Simulation summary

YSc2N3 [C2/m], C2/m order with 50% unlike pairs by DFT (PBE) (remark: doubtful: the gap is so narrow that the bands may be crossed or inverted) -> calculated band gap Eg 0.10 eV
Sr2ZrRuO6 [I4/m, tetragonal], (001) biaxial strain, ε = -4.5% by r2SCAN meta-GGA -> calculated band gap Eg 0.00 eV
lead selenite, isolated sheet, biaxial in-plane strain ε = +1.5% by PBE0@PBE -> calculated band gap Eg 5.60 eV
scandium aluminate [R3c, rhombohedral], (0001) biaxial strain, ε∥ = +3%, ε⊥ = 0 by HSEsol -> calculated band gap Eg 6.30 eV
wurtzite cadmium telluride [P63mc, hexagonal], -0.5% [1-100] uniaxial strain by PBE0@PBE -> calculated band gap Eg 2.23 eV [experiment: CdTe (P63mc): band gap 1.47 eV (film, UV-Vis absorption)]
TiTaVN3 [Imm2, orthorhombic] by r2SCAN meta-GGA -> calculated band gap Eg 0.00 eV
HfRuSe4 [P4/mmm] by DFT (PBEsol) -> calculated band gap Eg 0.00 eV
zincblende boron arsenide, +1.12% [001]/[110] shear strain by GFN1-xTB (tight binding) -> calculated band gap Eg 1.20 eV [experiment: unstrained BAs (cubic (zinc blende), F-43m): band gap 1.82 eV (single crystal, 300 K, UV-visible absorption)]
MgTe3 [P-421m, tetragonal], (001) biaxial strain, ε∥ = -3%, ε⊥ = 0 by DFT (PBEsol) -> calculated band gap Eg 0.23 eV
LaYAl2O6 [P4/mmm] by DFT (PBEsol) -> calculated band gap Eg 3.09 eV
4H-silicon carbide [P63mc, hexagonal], (11-20) biaxial strain, ε = +1.6% by HSE06 hybrid DFT -> calculated band gap Eg 2.98 eV [experiment: unstrained SiC (4H, P63mc): band gap 3.26 eV (300 K)]
Ni3Pd [P-6m2] by revPBE -> calculated band gap Eg 0.00 eV
Ti2TaPd3Si3 [Amm2], +4.5% shear strain between [010] and [100] by SCAN -> calculated band gap Eg 0.00 eV
Ni3Cu3Sn2 [Pmm2, orthorhombic], (001) biaxial strain, ε = +0.5% by DFT (PBEsol) -> calculated band gap Eg 0.00 eV
CuAu-ordered InGaP2 by PBE0 -> calculated band gap Eg 2.42 eV [experiment: InGaP2 (phase not stated): band gap 1.8 eV]
alpha-PbO [P4/nmm] by HSE06 hybrid DFT -> calculated band gap Eg 1.97 eV [experiment: band gap 1.9 eV (tetragonal, indirect)]